{"compound": "KTi2F7", "space_group": "Amm2", "method": "r2SCAN+U", "largest site-resolved magnetic moment [μ_B]": 0.70, "J_s [T]": 0.00, "magnetic energy difference ΔE = E_other − E_FM (lowest-energy other order) [meV per magnetic atom]": -22}
{"compound": "double perovskite Ca2CoTeO6", "method": "r2SCAN meta-GGA", "largest site-resolved magnetic moment [μ_B]": 2.55, "J_s [T]": 0.00, "magnetic energy difference ΔE = E_other − E_FM (lowest-energy other order) [meV per magnetic atom]": -19, "measured": "ordered moment 2.37 μB (for Co, at 2.2 K, by neutron diffraction, on a powder)"}
{"compound": "diboron trisulfide (B2S3)", "space_group": "Cc", "method": "r2SCAN meta-GGA", "net spin moment [μ_B/atom]": 0.00}
{"compound": "EuBeSiO4", "space_group": "I-4", "method": "r2SCAN+U, with Eu²⁺ and U = 5 eV", "bottom of the unoccupied 4f states (r2SCAN+U) [eV]": 12.9, "energy position of the topmost occupied 4f state from r²SCAN+U [eV]": 2.4}
{"compound": "TaWB2", "space_group": "Pmmn", "method": "DFT (PBE)", "cell volume per atom [A^3/atom]": 10.9}
{"compound": "K2LiLuP2", "space_group": "Ibam", "method": "HSEsol", "cell volume per atom [A^3/atom]": 26.3}
{"compound": "Co(NH3)(NH2)Cl", "space_group": "P1", "method": "r2SCAN+rVV10", "largest site-resolved magnetic moment [μ_B]": 2.35, "J_s [T]": 0.00, "magnetic energy difference ΔE = E_other − E_FM (lowest-energy other order) [meV per magnetic atom]": -85}
{"compound": "KH2SeI", "space_group": "Pmma", "method": "rev-vdW-DF2", "net spin moment [μ_B/atom]": 0.00}